Computed values

triclinic Ga5Al3F22 [P1] was studied in r2SCAN+rVV10, where its volume equals 12 Å³/atom.

Within r2SCAN meta-GGA, tetragonal Mg3Ru2 [P4/mbm] is found to have a volume of 17 Å³/atom. When Mg3Ru2 (P4132) is measured, the volume is 16.63 Å³/atom (diffraction).

Within r2SCANh, triclinic HgCdP8 [P-1] is found to have a volume of 21 Å³/atom.

Within r2SCAN+rVV10, TlGeTa2Te2 [P63/mmc] is found to have a volume of 25 Å³/atom.